{"formula": "RaTeI", "sg": "#14", "xc": "r2SCAN+rVV10", "net magnetization [μB per atom]": 0.00}
{"formula": "GeNb2O6", "sg": "#9", "xc": "r2SCAN with independent particles and HSE06's gap", "high-frequency dielectric constant ε∞ in the independent-particle approximation": 5.62, "variation of the optical absorption onset with polarisation [eV]": 0.18, "photovoltaic efficiency limit for an absorber thickness of 500 nm [%]": 7.6, "absorption coefficient at 589 nm [per μm]": 0.00}
{"formula": "LiInGe2Se4", "sg": "#12", "xc": "r2SCAN+rVV10", "remark": "without LO-TO splitting", "highest-frequency Γ mode without LO–TO splitting [cm^-1]": 232}
{"formula": "β-CsSnI3", "experimental value": "CsSnI3 (Pnma): volume 43.59 Å³/atom (300 K, diffraction)", "xc": "r2SCAN meta-GGA", "cell volume per atom [Å³/atom]": 47.5}
{"formula": "NaAcO2", "sg": "#166", "xc": "r2SCAN, of the electrons alone, at long wavelengths", "optical refractive index": 1.872, "birefringence Δn": 0.201}
{"formula": "LiBi2", "sg": "#123", "xc": "r2SCAN, for the best-conducting or the mean polarisation", "lowest plasmon energy ħω_p (highest-conductivity or averaged polarization) [eV]": 4.59}
{"formula": "Ta3Se2", "sg": "#139", "xc": "phonons alone in PBEsol, at 300 K", "300 K mean free path of conduction electrons [nm]": 6.9}
{"formula": "Mg2SiO4", "sg": "#122", "experimental value": "Mg2SiO4 (forsterite, Pnma): band gap 8.8 eV (298 K, approximate value); Mg2SiO4 (olivine, Pnma): density 3.22 g/cm³", "xc": "HSE06 hybrid DFT", "calculated minimum direct band gap [eV]": 6.20, "volumetric mass density [g/cm³]": 2.97}
{"formula": "CaZnAsH", "sg": "#156", "xc": "r2SCAN meta-GGA", "electronic contribution to the dielectric constant": 9.25, "frequency of the softest optical mode at the Brillouin-zone center [cm^-1]": 141, "top of the phonon spectrum at Γ with the LO–TO correction applied [cm^-1]": 1397, "mean infrared-active phonon frequency [cm^-1]": 168}
{"formula": "Pb2Pt3O8", "sg": "#166", "xc": "r2SCAN meta-GGA", "cell volume per atom [Å³/atom]": 14.8}
{"formula": "ordered Sn0.5Ge0.5F2", "sg": "#5", "xc": "optB86b-vdW", "net magnetization [μB per atom]": 0.00}
{"formula": "MgSc2O4", "sg": "#160", "xc": "r2SCAN meta-GGA", "cell volume per atom [Å³/atom]": 11.8}
{"formula": "beta-LiPb", "sg": "#221", "xc": "anisotropic Eliashberg theory in PBEsol", "anisotropic Eliashberg Tc [K]": 2.6}
{"formula": "RbSbS2", "sg": "#15", "case": "gap: HSE06, wavelength: 589, thickness: 500", "xc": "an independent-particle absorption spectrum (r2SCAN, shifted to HSE06's gap)", "calculated energy of the absorption threshold above the fundamental gap [eV]": 0.18, "variation of the optical absorption onset with polarisation [eV]": 0.49}
{"formula": "AuSCl", "sg": "#14", "xc": "r2SCAN+D4", "cell volume per atom [Å³/atom]": 24.4}
{"formula": "ScOF", "sg": "#31", "xc": "G₀W₀@r2SCAN", "calculated spin-orbit-corrected G0W0 minimum direct gap [eV]": 7.56, "calculated energy difference between the lowest direct and fundamental quasiparticle gaps (G₀W₀ including spin–orbit coupling) [eV]": 0.00}
{"formula": "KRh2B2", "sg": "#139", "xc": "r2SCAN meta-GGA", "resistivity ρ at 300 K [μΩ-cm]": 20.9}
{"formula": "hexagonal K3Bi", "sg": "#194", "xc": "r2SCAN+rVV10", "net magnetization [μB per atom]": 0.00}
{"formula": "CuAu-type NaBi", "xc": "r2SCAN+rVV10", "spectral width of the transparent region above the lowest plasmon frequency [eV]": 0.28, "spectral width of the hyperbolic region [eV]": 2.08, "CIE 1976 a,b chroma": 1, "lightness L*": 88, "a* (CIE 1976 L*a*b*)": 0.00, "b* (yellowness/blueness)": -1}
{"formula": "Pb2DyTaO6", "sg": "#146", "xc": "DFT (PBEsol)", "ΔEf [eV per atom]": -2.42}
{"formula": "LaCuSb2", "sg": "#129", "xc": "DFT (PBEsol)", "cell volume per atom [Å³/atom]": 24.0}
{"formula": "NaIr2Si2", "sg": "I4/mmm", "xc": "isotropic Eliashberg theory in PBEsol", "isotropic Eliashberg Tc [K]": 0.5}
{"formula": "ScAlO3", "sg": "#160", "xc": "r2SCAN meta-GGA", "calculated Eg [eV]": 4.59}
{"formula": "ZnGaSnP3", "sg": "#20", "xc": "HSE06 hybrid DFT", "net magnetization [μB per atom]": 0.00}